Calculated properties

PET-MAD-S 1.6+D3(BJ) (machine-learned potential) predicts that beta-H2CdO2 has an atomic volume of 10 Å^3/atom. In the lab, H2CdO2 (Cm) shows a volume of 9.85 Å³/atom (diffraction). GGA-PBEsol predicts that zinc-blende InP (space group F-43m) (-1.5% biaxial strain in the (001) plane, other dimensions held) has a calculated band gap of 0.7 eV. When unstrained InP (cubic (-43m), F-43m) is measured, the band gap is 1.35 eV.